Calculated properties

According to r2SCAN+D3(BJ), tetragonal Au₂CaO₄ (space group I4₁/a) has a formation energy from the elements of -1.26 eV atom⁻¹.
According to WC, La3MoO6 (space group R-3) (remark: not the ground state) has a magnetic moment per atom of 0.30 Bohr magnetons per atom.
At the r2SCAN level, CrMn2Ni (space group P4/mmm) (-0.75% uniaxial strain along [100]) (remark: doubtful) shows a c-axis length of 5.823 Å, a density of 7.011 g/cm³, an average nearest-neighbor distance of 2.556 Å, a shortest bond length from Ni to its first coordination sphere of 2.541 Å, a maximum distance from Ni to its first-shell neighbors of 3.013 Å and an average transverse strain of 0.296 %.
According to PBEsol, LuCoSi (space group P4/nmm) has a calculated energy gap of 0.00 eV.
At the PBEsol level, orthorhombic CSiTa₂ (space group Imm2) (using the W₂SiC cell parameters) shows a lowest optical-branch frequency at the BZ center (negative for an imaginary mode) of 117.3 1/cm.
According to PBEsol, monoclinic AgAuPt₂ (space group P2/m) (under biaxial strain of +1% in the (001) plane) has a mean density of states in a window of roughly ±0.2 eV centred on E_F of 0.534 states/eV per atom, a ⟨v_F⟩ of 5.768 10⁵ m/s, a strain energy of 3.514 meV/atom and an average in-plane stress (tensile positive) of 3.283 GPa.
According to rVV10, Ta3Si4 (space group I4/mmm) has a formation energy from the elements of -0.23 eV atom⁻¹.
According to PBEsol, YGaN2 (space group R3m) has a lowest optical-branch frequency at the BZ center (negative for an imaginary mode) of 12.76 1/cm.
According to Buckingham (force field), TiO2 (space group Pna21) (+1% uniaxial strain along [010]) has a volume of 25.5 Å3/atom. As measured, unstrained TiO2 (P42/mnm) has a volume of 10.41 Å³/atom (diffraction).
At the PBEsol level, tetragonal Hf₂O₇Pb₂Sr (space group I4/mmm) shows a formation energy from the elements of -2.61 eV atom⁻¹.
According to optB88-vdW, monoclinic BrS₃Sb₂ScSe (space group Cm) (remark: doubtful: it includes the strain energy of another functional's geometry) has an alloy formation enthalpy from the C2/m parent compounds ScSb₂S₄Br and ScSb₂Se₄Br of -8.046 meV/atom.
According to vdW-DF-cx, CrCu2Pd (space group P4/mmm) has a magnetic moment per atom of 1.03 Bohr magnetons per atom.
According to PBEsol, orthorhombic Cd₄MgSSe₄ (space group Imm2) has a lowest optical-branch frequency at the BZ center (negative for an imaginary mode) of 34.91 1/cm.
At the HSE06 level, trigonal Cd₃S₂Se₄Zn₃ (space group P3m1) (+1.6% [1-100] uniaxial strain, lateral dimensions fixed) (remark: without LO-TO splitting) shows a top zone-centre optical mode of 315 1/cm.
According to SCAN, B3 magnesium selenide (under biaxial strain of -0.75% in the (110) plane) has a strain energy of 0.894 meV/atom and an average in-plane stress (tensile positive) of -0.622 GPa.
According to HSE06, tetragonal CdAs₂ (cadmium diarsenide) (space group I4₁22) has a calculated energy gap of 0.94 eV. Measurements on CdAs2 (I4122) find a band gap of 1.0 eV (tetragonal).